DFT results

r2SCAN+U run on MnMo2O7 [R-3] finished: volume = 19.6 Å³ per atom
HSE06+D3 run on CdCl2-type CdBr2 [R-3m] finished: volume = 28.4 Å³ per atom
r2SCAN run on SnMnTc2 [Fm-3m] finished: volume = 15.4 Å³ per atom
r2SCAN run on Al9Zn8La2 [R-3m] finished: volume = 17.5 Å³ per atom
r2SCAN+rVV10 run on ThPbF6 [P-62c] finished: volume = 15.8 Å³ per atom
r2SCAN run on Cr2Ba3O8 [C2] finished: volume = 15.7 Å³ per atom [experimental value: Cr2Ba3O8 (R-3m): volume = 15.68 Å³/atom (296 K, diffraction)]
r2SCAN run on TaRe2C2 [Cmcm] finished: volume = 11.4 Å³ per atom
r2SCAN+rVV10 run on GaCo2AgSe4 [Pmn21] finished: volume = 22.6 Å³ per atom
vdW-DF3-opt2 run on LaOBr [P4/nmm] finished: volume = 21.1 Å³ per atom [experimental value: volume = 21.07 Å³/atom (diffraction)]
PBE run on Gd3Si5 [P-62m] finished: volume = 20.3 Å³ per atom
r2SCAN run on Mn2Mg3Tl4S7 [P3m1] finished: volume = 24.1 Å³ per atom
r2SCAN run on Re4GdGeB [Cmmm] finished: volume = 15.5 Å³ per atom
r2SCANh run on LaLu3O6 [P63/m] finished: volume = 15.2 Å³ per atom
r2SCAN run on Lu2Co2Ga [Immm] finished: volume = 17.2 Å³ per atom
r2SCAN+rVV10 run on HgRb2Br4 [P21] finished: volume = 36.7 Å³ per atom
r2SCAN run on tetragonal VPbO3 finished: volume = 13.7 Å³ per atom [experimental value: volume = 13.49 Å³/atom (293 K, diffraction)]
r2SCAN run on B4CO4 [Cmc21] finished: volume = 7.2 Å³ per atom
r2SCAN run on gamma-WSr3O6 finished: volume = 14.3 Å³ per atom
PBE run on Bi5TiLa3 [P63/mcm] finished: volume = 30.2 Å³ per atom [experimental value: volume = 29.26 Å³/atom (293 K, diffraction)]
r2SCAN run on Mn2CsSbS [I4mm] finished: volume = 28.0 Å³ per atom
r2SCAN+rVV10 run on SnK2Br6 [P4/mnc] finished: volume = 31.8 Å³ per atom
HSEsol run on Cd2TlCl5 [P-3m1] finished: volume = 28.0 Å³ per atom
PBE run on TiK2OS2 [Cmc21], without spin polarization finished: volume = 28.2 Å³ per atom
r2SCAN run on Ru2GdCaO6 [Pmn21] finished: volume = 11.5 Å³ per atom
r2SCAN+rVV10 run on HfCs2Te3 [C2/c] finished: volume = 43.8 Å³ per atom
r2SCAN+U run on ScCrV2O6 [P1] finished: volume = 10.4 Å³ per atom
r2SCAN+rVV10 run on KMgScSe3 [R3m] finished: volume = 25.9 Å³ per atom
r2SCAN+rVV10 run on Nb2RbCsCl6 [Fm-3m] finished: volume = 26.6 Å³ per atom
r2SCAN run on FeCoNiGe [Pmn21] finished: volume = 11.7 Å³ per atom
r2SCAN run on RbXeF5 [Cmc21] finished: volume = 21.4 Å³ per atom
HSE06 run on Pb2ZnTeO6 [R-3] finished: volume = 12.9 Å³ per atom
HSE06 run on TiZnBi2O6 [P4mm] finished: volume = 13.5 Å³ per atom